Formula	Space group	System	Theory	Result	experiment
BaIr2	Fd-3m	-	PBE	net magnetic moment 0.00 μB/atom	-
Pt/GaAs(110) interface with an interlayer of H	-	-	LDA	electron barrier 1.02 eV; work of separation 3.24 J/m²; pinning slope S -0.10	-
LaPaO4	I4_1/amd	-	r2SCAN	net magnetic moment 0.00 μB/atom	-
La2Rh2Ga	P4/mbm	-	r2SCAN	density 8.31 g/cm³; energy above competing phases 107 meV/atom; cohesive energy 5.06 eV/atom; states at Fermi level 0.62 per eV per atom	-
Sr2CuO2Cl	R-3m	-	r²SCAN+rVV10	volume 20.9 Å³/atom	Sr2CuO2Cl (P3121): volume = 21.34 Å³/atom (diffraction)
rutile SnO2	-	-	r²SCAN+rVV10	density 6.95 g/cm³; energy above competing phases -548 meV/atom; cohesive energy 5.01 eV/atom	density = 6.85 g/cm³ (tetragonal, 298 K), cohesive energy = 1381.1 kJ/mol (atomisation enthalpy at 298 K)
BiPO4	I4_1/amd	-	r2SCAN	hole self-trapping energy 0.74 eV; depth of the self-trapped hole's level 2.17 eV	-
CaPd2Ge2 (101) surface	I4/mmm	-	r²SCAN+rVV10	surface energy 1.26 J/m2	-
WC-type TaAs	-	-	r²SCAN+rVV10	net magnetic moment 0.00 μB/atom	-
AuZr3N2	P4/nmm	-	r2SCAN	net magnetic moment 0.00 μB/atom	-
PbCuAsS3 (110) surface	Pmn2_1	-	r²SCAN+rVV10	semilocal ionisation energy 5.11 eV; semilocal electron affinity 4.09 eV	-
Mo2AlB2	P4/mbm	-	r2SCAN	formation energy -0.51 eV/atom	-
full-Heusler Ru2TiSi (311) surface	-	-	r2SCAN	work function 3.60 eV	-
Ba2Pd6Sb	C2/m	(110) surface	r2SCAN	surface energy 0.86 J/m2	-
TiW4As4	I4/m	-	r2SCAN	theoretical band gap 0.00 eV	-
Si: silicon with 3 N added and 1 Si removed, in charge state +1, structure b19035	-	-	PBEsol	energy from the start -1.42 eV	-